{"compound": "Sc6SbSe4", "space_group": "Cmcm, no. 63", "method": "r2SCAN+rVV10", "ratio of the second-greatest to the greatest of the three principal plasma energies": 0.90, "share of sunlight that a flat surface absorbs [%]": 52, "transmittance of daylight through a film 10 nm thick [%]": 53, "plasmonic quality −ε1/ε2 at 633 nm": 0.19, "reflectance at 633 nm [%]": 43, "contrast of the reflectance between polarisations at 633 nm [points]": 4}
{"compound": "PrZrN2", "space_group": "R-3m, no. 166", "method": "linear response in r2SCAN", "electron-phonon coupling λ": 0.55}
{"compound": "Al2Se3", "space_group": "I41md", "method": "r2SCAN+rVV10", "formation energy [eV/atom]": -0.97, "experimental value": "Al2Se3 (phase not stated): formation enthalpy -135 kcal/mol (298 K)"}
{"compound": "AgCuAl2O4", "space_group": "P-6m2", "method": "DFT (r2SCAN)", "volume [Å³/atom]": 10.5}
{"compound": "KSc3Se4", "space_group": "P6_3/mmc, no. 194", "method": "anisotropic Eliashberg theory in r2SCAN", "superconducting temperature by anisotropic Eliashberg theory in r2SCAN, with any correction for spin-orbit coupling [K]": 3.8}
{"compound": "PrY3Zn2", "space_group": "P4/mmm, no. 123", "method": "DFT (r2SCAN)", "remark": "4f moments left out", "largest atomic moment [μB]": 0.12, "magnetisation [T]": 0.00, "size of the spin polarisation at Fermi level [%]": 0.00, "lead of parallel spins over the best other order [meV per magnetic atom]": -18}
{"compound": "CsAs2Te4", "space_group": "P1, no. 1", "system": "(011) surface plane", "method": "r2SCAN+rVV10", "surface energy [J/m2]": 0.23}
{"compound": "CaSnO3", "space_group": "Pnma, no. 62", "method": "an independent-particle absorption spectrum (r2SCAN, shifted to HSE06's gap)", "calculated height of the onset of absorption above the band gap [eV]": 0.23, "birefringence at 589 nm": 0.011, "refractive index at 589 nm": 1.95}
{"compound": "Ca3Ga2P4", "space_group": "C2/c, no. 15", "system": "(10-1) surface plane", "method": "DFT (r2SCAN)", "ionization potential [eV]": 4.13}
{"compound": "CdAlSbS", "space_group": "R3m, no. 160", "method": "hybrid DFT (HSE06)", "least vertical distance from the electrons' band to the next, near its edge, in HSE06, up to 5 eV [eV]": 1.77}
{"compound": "β-InSe", "method": "derived from AMSET without the carriers' screening of phonons (r2SCAN's bands fitted to HSE06's, with spin-orbit coupling), and from the phonons' Boltzmann equation (r2SCAN+rVV10)", "peak figure of merit with electrons at 600 K for the lattice scaled from 300 K": 0.082}
{"compound": "Rb2Cd17", "space_group": "R-3m, no. 166", "method": "Meep, on r2SCAN", "wire-grid extinction ratio at 248 nm [dB]": 6.9, "wire-grid transmittance at 248 nm [%]": 38}
{"compound": "Co2B", "space_group": "I4/mcm, no. 140", "system": "(101) surface plane", "method": "DFT (r2SCAN)", "work function [eV]": 4.41}
{"compound": "Pt4Au5", "space_group": "I4/mmm, no. 139", "method": "vdW-DF-cx", "magnetic moment [μB/atom]": 0.00}
{"compound": "Mo2NiB2", "space_group": "Immm, no. 71", "method": "DFT (r2SCAN)", "bulk modulus [GPa]": 315}
{"compound": "RhCu2Ga7", "space_group": "P4/mnc, no. 128", "method": "DFT (r2SCAN)", "volume [Å³/atom]": 15.3}
{"compound": "CaZnSi", "space_group": "P6_3/mmc, no. 194", "method": "DFT (r2SCAN)", "volume [Å³/atom]": 21.3}
{"compound": "Na3LaO3", "space_group": "P-31m, no. 162", "system": "temperature: 300", "method": "Boltzmann equation in r2SCAN", "mean width of the phonons, as a share of their frequency, in r2SCAN at 300 K [%]": 20.9}
{"compound": "Nd2Be2SiO7", "space_group": "P-421m", "method": "r2SCAN+rVV10", "volume [Å³/atom]": 11.2, "experimental value": "volume 11.31 Å³/atom (diffraction)"}
{"compound": "MgAuIn", "space_group": "F-43m, no. 216", "method": "DFT (r2SCAN)", "formation energy [eV/atom]": -0.47}
{"compound": "Sr2AuBi", "space_group": "Fm-3m", "system": "(111) surface", "method": "r2SCAN+rVV10", "surface energy [J/m2]": 0.63}
{"compound": "Zr3SiC2", "space_group": "P6_3/mmc, no. 194", "method": "DFT (r2SCAN)", "calculated band gap [eV]": 0.00}
{"compound": "9R-BaMnO3", "space_group": "R-3m, no. 166", "method": "Boltzmann equation in r2SCAN+U", "remark": "without scattering by spins", "ratio of the best direction's lattice thermal conductivity to the worst's at 300 K by the Boltzmann equation in r2SCAN+U": 1.20, "lattice thermal conductivity in its worst direction at 300 K by the Boltzmann equation in r2SCAN+U [W/(m K)]": 5.92, "mean lattice thermal conductivity in r2SCAN+U at 300 K [W/(m K)]": 6.32}
{"compound": "Zr4ON", "space_group": "P-3m1, no. 164", "method": "DFT (r2SCAN)", "formation energy [eV/atom]": -1.63}
{"compound": "Ca2LaTaO6", "space_group": "Pc, no. 7", "method": "hybrid DFT (HSE06)", "calculated least direct gap [eV]": 5.92}
{"compound": "Cu2CoO4", "space_group": "C2/m", "method": "r2SCAN+U", "bulk modulus [GPa]": 151}
{"compound": "Ga2TeS2", "space_group": "I4_1md, no. 109", "method": "DFT (r2SCAN)", "shear modulus [GPa]": 22, "Young's modulus [GPa]": 54}
{"compound": "BiScSe2", "space_group": "R-3m, no. 166", "method": "hybrid DFT (HSE06)", "calculated band gap [eV]": 0.00}
{"compound": "NdAlTeO6", "space_group": "P-31c, no. 163", "method": "DFT (r2SCAN)", "shear modulus [GPa]": 76, "Young's modulus [GPa]": 197}
{"compound": "TiICl2", "space_group": "P-1, no. 2", "method": "Boltzmann equation in r2SCAN+U+rVV10", "share of the lattice thermal conductivity that is tunnelling between modes at 300 K by the Boltzmann equation in r2SCAN+U [%]": 4.66, "mean width of the phonons, as a share of their frequency, at 300 K by the Boltzmann equation in r2SCAN+U [%]": 2.34}
{"compound": "Th3PN3", "space_group": "R-3, no. 148", "method": "AMSET without the carriers' screening of phonons (r2SCAN's bands fitted to HSE06's, with spin-orbit coupling)", "share of polar phonons in the pure crystal's scattering of holes at 600 K [%]": 91, "ratio of the best axis's peak power factor with holes at 600 K by AMSET to the worst axis's at that doping": 3.4, "peak power factor with holes at 600 K by AMSET along the best axis [μW/(cm K²)]": 14.8, "conductivity with 10¹⁹ holes per cm³ at 600 K by AMSET [S/cm]": 6, "mobility with 10¹⁹ holes per cm³ at 600 K by AMSET [cm²/(V s)]": 3}
{"compound": "InGaBi2", "space_group": "I-42d", "method": "r2SCAN+rVV10", "remark": "only rough, in a semimetal", "ratio of the second-greatest to the greatest of the three principal plasma energies": 1}